{"formula": "BiLiO₃", "sg": "R-3c, #167", "case": "ε_biax = +2% in the (0001) plane", "xc": "PBE", "strain energy [meV per atom]": 5.401, "average in-plane normal stress (+ tensile, − compressive) [GPa]": 3.595}
{"formula": "ordered Cd₀.₅Zn₀.₅O", "sg": "Cm, #8", "case": "ε_biax = +2% in the (001) plane", "xc": "vdW-DF-C09", "remark": "doubtful: the gap is so narrow that the bands may be crossed or inverted", "theoretical direct gap Eg,dir [eV]": 0.063}
{"formula": "TiLaLiO₄", "sg": "P4/nmm, #129", "case": "ε_biax = -0.75% in the (001) plane", "experiment": "unstrained TiLaLiO4 (P4/nmm): volume 12.28 Å³/atom (diffraction)", "xc": "PBE", "cell volume per atom [Å³ per atom]": 12.5}
{"formula": "Zr₃Si₃N₈", "sg": "Pm, #6", "case": "lattice parameters set to Ge₃Si₃N₈ values", "xc": "HSE06@PBE", "theoretical direct gap Eg,dir [eV]": 3.353}
{"formula": "Al₂V₃N", "sg": "P4₁32, #213", "xc": "PBEsol", "average DOS within approximately ±0.4 eV of the Fermi level [states/eV per atom]": 0.600}
{"formula": "Al₂GaIn₃N₆", "sg": "Cm, #8", "xc": "PBE", "lattice parameter a [angstrom]": 12.38, "b-axis length [angstrom]": 3.347, "c-axis lattice parameter [angstrom]": 8.028, "theoretical density [g/cc]": 5.709, "average nearest-neighbor distance [angstrom]": 1.997, "conventional-cell β [deg]": 105.1}
{"formula": "Sc₂AlN₃", "sg": "P-3m1, #164", "xc": "MACE-MPA-0 (machine-learned potential)", "Hill shear modulus [GPa]": 142.6, "modulus of elasticity (Hill average) [GPa]": 350.1, "c11 [GPa]": 421.9, "c12 [GPa]": 131.4, "c13 [GPa]": 86.74, "c33 [GPa]": 471.2}
{"formula": "Zn₆MgO₇", "sg": "Imm2, #44", "case": "ε_biax = +3% in the (001) plane", "xc": "PBE+D3(BJ)", "theoretical direct gap Eg,dir [eV]": 0.846}